[HSE06] Pb5SSe4 [R3m]: theoretical bandgap = 1.39 eV
[HSE03] Sc2Co3Ga [No. 166], at 2.5 GPa: theoretical bandgap = 0.00 eV
[HSE06] GeTe2 [Fdd2], +3% biaxial strain in the (001) plane: theoretical bandgap = 1.41 eV [experiment: GeTe2 (amorphous): optical gap 0.85 eV (film, as-deposited by vacuum evaporation, Tauc plot)]
[HISS] ScAgCuIn [F-43m], +2% biaxial strain in the (001) plane, other dimensions held: theoretical bandgap = 0.00 eV
[B3LYP] monoclinic Cu2SiS3: theoretical bandgap = 2.82 eV [experiment: band gap 2.56 eV (powder)]
[HSE06] Rh3Pt3Au2Zn4 [No. 139], -2.4% uniaxial strain along [001]: theoretical bandgap = 0.00 eV
[GGA-PBEsol] Ge2SeS2 [No. 9]: theoretical bandgap = 1.41 eV
[r²SCAN+rVV10] ReMoB2 [No. 38]: theoretical bandgap = 0.00 eV
[GGA-PBEsol] Hg2SeTe [Pmmn]: theoretical bandgap = 0.00 eV
[HSE06+D3(BJ)] CuC2N2S2 [No. 2] (remark: not the ground state): theoretical bandgap = 1.88 eV [experiment: band gap 1.3 eV (triclinic chain structure, powder, diffuse reflectance)]
[HSE06+D3] HP1-silicon(IV) sulfide [No. 14]: theoretical bandgap = 4.32 eV
[HISS] ZrCoNiSi2 [No. 119], +2% uniaxial strain along [001], other dimensions held: theoretical bandgap = 0.00 eV
[M06-SX] Sr2RuGa [No. 160]: theoretical bandgap = 0.00 eV
[r²SCAN] Cs2HfBrI5 [No. 107]: theoretical bandgap = 2.51 eV
[optPBE-vdW] BaIn2AgZn [No. 107]: theoretical bandgap = 0.00 eV
[vdW-DF3-opt2] NbWSi [Fmmm]: theoretical bandgap = 0.00 eV
[rMGGAC] zinc-blende BeS [F-43m], +1% uniaxial strain along [001]: theoretical bandgap = 3.96 eV [experiment: unstrained BeS (F-43m): band gap 5.5 eV]
[r²SCAN+D3(BJ)] Cs3Au2Cl [No. 71]: theoretical bandgap = 2.87 eV
[LDA] α-stannous selenide: theoretical bandgap = 0.56 eV [experiment: band gap 0.88 eV (polycrystal, 95% dense, UV-Vis-NIR reflectance)]
[evGW0@r²SCAN] PI3 [P-1]: theoretical bandgap = 3.59 eV
[r²SCAN] KInS2 [P3m1]: theoretical bandgap = 2.13 eV
[TASK] stannic selenide (SnSe2) [No. 166]: theoretical bandgap = 0.62 eV [experiment: SnSe2 (1T layered hexagonal (trigonal), P-3m1): band gap 1.0 eV (optical absorption)]
[LDA] CaInMnF6 [P312]: theoretical bandgap = 0.00 eV
[HSE06] BeCd2ZnSe4 [No. 160], on the lattice of BeCd2ZnS4: theoretical bandgap = 2.22 eV
[HSE06] Hf2Nb2VN5 [No. 156]: theoretical bandgap = 0.00 eV
[PBEsol+DMFT] NbSiBi [No. 129]: theoretical bandgap = 0.00 eV
[HSE06] Hf3ZrSe8 [No. 164], at 1 GPa: theoretical bandgap = 0.90 eV
[r²SCAN+D3(BJ)] CaCu2 [No. 74]: theoretical bandgap = 0.00 eV
[v2-sregTM] ZnTe [F-43m], +1.6% uniaxial strain along [111], other dimensions held: theoretical bandgap = 1.52 eV [experiment: unstrained ZnTe (sphalerite, F-43m): band gap 2.2 eV]
[evGW0@r²SCAN] NaLaTe2 [No. 164]: theoretical bandgap = 2.43 eV
[r²SCAN+rVV10] MgCd2P2 [No. 164]: theoretical bandgap = 0.70 eV
[HSE06] Rb2AcYTe3S [No. 6]: theoretical bandgap = 2.28 eV